compound; space group; system; theory; remark; V/N [Å³/atom]; experimental value
Cd₃SSe₂; No. 164; -; DFT (r2SCAN); -; 22.1; -
w-BN; P63mc; -; DFT-PBE; -; 6.0; BN (F-43m): volume 5.91 Å³/atom (diffraction)
Ga2TeS; R-3m; -; DFT-PBEsol; -; 20.8; -
NaCuHfSe3; Pnma; +1.2% uniaxial strain along [001]; PET-OMat-S (machine-learned potential); -; 22.7; unstrained NaCuHfSe3 (Pnma): volume 22.00 Å³/atom (diffraction)
SnOS; No. 198; -; DFT-PBE; doubtful; 16.3; -
Ag₇CuNi₄Sn₄; No. 6; -; MACE-MPA-0 (machine-learned potential); -; 16.9; -
MgNi₃O₄; No. 166; biaxially strained by +1.2% in the (112̄0) plane; PET-OMat-S (machine-learned potential); -; 9.6; -
ScAlGaN₃; No. 15; -; PET-MAD-S 1.6 (machine-learned potential); -; 9.7; -
BaMoS4; I41/a; -1% uniaxial strain along [001]; PET-MAD-S 1.6+D3(BJ) (machine-learned potential); -; 27.7; -
PtSiCSn; No. 156; -; optB88-vdW; -; 16.9; -
SnO₂; No. 194; -; MACE-MPA-0 (machine-learned potential); -; 30.0; SnO2 (P42/mnm): volume 11.97 Å³/atom (diffraction)
S; No. 221; -; DFT (r2SCAN); -; 17.0; S (Fddd): volume 25.76 Å³/atom (298 K, diffraction)
wurtzite GaN; -; -; WC; -; 11.5; volume 11.52 Å³/atom (diffraction)
willemite-II Si3N4; I-43d; -; DFT-PBE; -; 9.8; Si3N4 (P63/m): volume 10.40 Å³/atom (295 K, diffraction)
ordered Sc₀.₅Ga₀.₅N; No. 166; -; DFT-PBEsol; -; 10.3; -
orthorhombic LaTiO3; Pnma; -0.75% biaxial strain in the (001) plane; DFT-PBEsol; -; 12.0; unstrained LaTiO3 (Pnma): volume 12.52 Å³/atom (diffraction)